DFT results

cesium triiodide (CsI3) (Pnma) by HSE06@PBE → calculated widest gap near the Fermi level 2.691 eV, calculated gap between filled and empty levels 2.691 eV; vs expt.: band gap = 1.79 eV (single crystal)
NaHg2(10-10) slab (P6/mmm), 13.4 Å thin film by r2SCAN+D4+SOC → density of states within about 0.2 eV of the Fermi level 0.400 states/eV per atom
wurtzite gallium phosphide (P63mc) by DFT (PBEsol) → volume 20.1 Å³ per atom; vs expt.: GaP (F-43m): volume = 20.24 Å³/atom (diffraction)
Nb2WMoS8 (Cm) by PBE+D3(BJ) → calculated band gap 0.00 eV